DFT results

- Ag2GaAlO4 [Pc]: SevenNet-0 (machine-learned potential) incompressibility 101 GPa
- NbSSe [No. 187], ordered P-6m2 structure with 35% unlike-atom pairs: PBE+D3(BJ) E_f -1.03 eV/atom
- Ti2N2O [No. 36], uniaxial strain ε = -3% along [100]: GW (G0W0 from PBE) theoretical Eg^dir 3.479 eV
- Cd2YNbO6 [No. 9], same cell size and shape as Mg2YNbO6: r2SCAN (remark: doubtful) harmonic mean of the directional hole effective masses 2.933 m_e
- Cd2ZnTe3 [No. 119]: PET-OMAD-S+D3(BJ) (machine-learned potential) min. optical phonon freq. at Γ (imag. as negative) 33.85 cm-1
- rhombohedral BiAlO3 [R3c], -2.4% uniaxial strain along [0001]: PBEsol lattice parameter along the a axis 5.392 Å, unit-cell edge length c 12.98 Å, theoretical density 8.659 g cm⁻³, average nearest-neighbor distance ⟨dNN⟩ 1.980 Å, shortest O–X distance (X in the first shell) 1.887 Å, largest O–ligand distance in the first coordination shell 1.953 Å [experiment: unstrained BiAlO3 (R3c): a = 5.375, c = 13.391 Å (powder); unstrained BiAlO3 (perovskite, R3c): density 8.201 g/cm³ (from unit-cell volume)]
- Rb2CdSeSO6 [R-3m], R-3m order with 100% unlike pairs: MACE-MPA-0+D3(BJ) (machine-learned potential) E_f -1.62 eV/atom
- MgInTe2I [No. 10]: PBE+D3(BJ) mean atomic volume 33.2 Å³/atom